Simulation summary

At the HSE06 level, the magnesium molybdenum oxide MgMoO4 (P-1, No. 2) shows a theoretical band gap of 4.16 eV. Measurements on MgMoO4 (C2/m) find a band gap of 4.97 eV (single crystal, optical absorption edge). According to r²SCAN, the hafnium titanium boride HfTiB4 (Immm, No. 71) has a mean atomic volume of 9.3 Å³/atom. At the r²SCAN level, the indium aluminum bismuth arsenide In2Al2Bi3As (Cmm2, No. 35) shows a theoretical density of 6.28 g/cc, a cohesive energy of 2.83 eV/atom and a total DOS at the Fermi energy of 0.00 per eV per atom. At the r²SCAN+U with independent particles and r²SCAN+U's gap, where absorption reaches 1 per μm level, Y2Cu2O5 (Pnma) (remark: by direct transitions alone, 0.12 eV above the indirect gap) shows a photon energy at α = 1 × 10⁴ cm⁻¹ of 1.36 eV. According to Boltzmann equation in the hybrid HSE06, Sn2GeSi (I-42d, No. 122) has a relative coherence contribution to the lattice thermal conductivity at 300 K (BTE, HSE06) of 0.37 %, a highest-to-lowest directional ratio of lattice thermal conductivity κl at 300 K obtained by solving the BTE with HSE06 of 1.05, a LTC in the most thermally resistive direction at 300 K from the phonon Boltzmann equation at the HSE06 level of 59.80 W/(m K), a mean relative phonon linewidth at 300 K (HSE06) of 0.4 % and an average lattice thermal conductivity at 300 K from the Boltzmann transport equation (HSE06) of 61.89 W/(m K). According to r²SCAN+U, Cu2FeO2(BO3) ludwigite has a shear modulus of 56 GPa and a tensile modulus of 150 GPa. At the r²SCAN level, the manganese nickel aluminum boride Mn2NiAl2B2 (P2/m, No. 10) shows an enthalpy of formation of -0.44 eV/atom. According to r²SCAN+rVV10, Al3AsSe2S (Cm, No. 8) has a theoretical density of 3.47 g/cc, an E_compound − E_competing phases of 21 meV per atom and a cohesive energy of 4.18 eV/atom.